[PBEsol] Ag2MnGeS4 (I-4): largest spin moment on one atom = 3.985 μB
[r2SCAN] RuIr2Co (I-4m2, #119), Ag substitutional on Ir (site 1 of 2), 1 in 16 (remark: doubtful): largest spin moment on one atom = 1.901 μB
[r2SCAN0] Sr4HgPb2 (R-3m, #166), In substitutional on Pb, 1 in 8: largest spin moment on one atom = 0.161 μB
[r2SCAN] BaMnS2O8 (R-3, #148), Cl substitutional on O (3-fold site), 1 in 32: largest spin moment on one atom = 4.456 μB
[r2SCAN] Lu2Ga2B4O11N (P1, #1): largest spin moment on one atom = 0.504 μB
[PBEsol] Y2CrMnO6 (P21/c), (010) surface, 11.3 Å film (remark: not the ground state): largest spin moment on one atom = 3.219 μB
[r2SCAN] FeSb2O6 (P42/mnm, #136), (100) facet, 7.0 Å film (remark: doubtful: the result may have an error that comes from the set-up or the analysis): largest spin moment on one atom = 3.764 μB
[AM05+U] perovskite YVO3 (Pnma, #62): largest spin moment on one atom = 1.897 μB [observed: ordered moment = 1.72 μB (low-temperature perovskite phase (below 75 K), single crystal, for V, neutron diffraction magnetic refinement)]
[HISS] Mg2MnGaN4 (Pmn21, #31), (010) facet, 11.4 Å film: largest spin moment on one atom = 1.996 μB
[r2SCAN] Fe3Pt4Ni2 (C2/m, #12), (100) facet, 11.8 Å film (remark: doubtful: the result may have an error that comes from the set-up or the analysis): largest spin moment on one atom = 3.387 μB
[r2SCAN+rVV10] polar orthorhombic ZrO2, Re substitutional on Zr, 1 in 8 (remark: doubtful: differences from other cells or methods may come from unequal k-meshes, smearings or other settings): largest spin moment on one atom = 1.698 μB
[r2SCAN] CrTi3TaC5 (R3m), Mn substituting for Cr, 1 in 4: largest spin moment on one atom = 2.658 μB